Computed values

With vdW-DF3-opt2, we obtain for WMoGa (I4mm) a formation energy of 0.0 eV/atom.
With AM05, we obtain for Ba3S4Sn (Pmm2) (at a pressure of 4 GPa) a computed band gap of 0.9 eV.
With MACE-MPA-0 (machine-learned potential), we obtain for AuBa2Mg (Amm2) a formation energy of -0.4 eV/atom.
Calculations on Ca2HfOS3 (Immm) with PBEsol yield a hole mass (harmonic mean over directions) of 0.495 m_e.
With PBEsol, we obtain for GaLaPd (P-6m2) a density of states within about 0.2 eV of the Fermi level of 0.812 states/eV per atom, a mean Fermi velocity of 4.370 10⁵ m/s, a shear modulus (Hill average) of 15.46 GPa, a Young's modulus (Hill average) of 43.54 GPa, an elastic constant C11 of 127.3 GPa and an elastic constant C12 of 108.5 GPa.
With revTPSS, we obtain for Mn2CoSn (F-43m) (+2.4% uniaxial strain along [111]) a net magnetic moment of 2.1 μB/atom. In experiments on unstrained Mn2CoSn (F-43m), the saturation moment per atom is 0.745 μB (polycrystal, 5 K, SQUID).
With LDA, we obtain for SrPt3Ga2 (P6/mmm) a density of states within about 0.2 eV of the Fermi level of 0.251 states/eV per atom.
Calculations on AuGaTe2 (I-42d) (+2.4% uniaxial strain along [110]) with PBEsol yield an energy relative to the unstrained cell of 3.046 meV/atom and a uniaxial stress, positive in tension of 1.373 GPa.
With LDA, we obtain for ordered AgCdI1.5Cl1.5 (Cm) an energy of mixing from AgCdCl3 and AgCdI3 in the C2/m structure of 30.75 meV/atom.
Calculations on AsCuMn (P4/nmm) ((001) in-plane biaxial strain of -3%, no out-of-plane cell relaxation) with BLYP (remark: not the ground state) yield a net magnetic moment of 0.7 μB/atom.
With r²SCAN+D3(BJ), we obtain for CsScTe2 (P63/mmc) (remark: without LO-TO splitting) a highest zone-center phonon frequency of 248 cm-1.
Calculations on CInLa (P4/nmm) with HSE06 yield a computed band gap of 0.0 eV.
With PBEsol, we obtain for Ag2MgHgF6 (R-3) a mean electron effective mass of 0.44 m_e.
With TASK, we obtain for AuK5O2Te (P4/mmm) a mean electron effective mass of 1.03 m_e.
Calculations on ordered Fr3TeSe0.5S0.5 (P3) with PET-MAD-S 1.6 (machine-learned potential) (remark: without LO-TO splitting) yield a highest zone-center phonon frequency of 245 cm-1.
Calculations on Au2BiIn2Sb (P-4m2) with PBEsol (remark: without LO-TO splitting) yield a highest zone-center phonon frequency of 133 cm-1.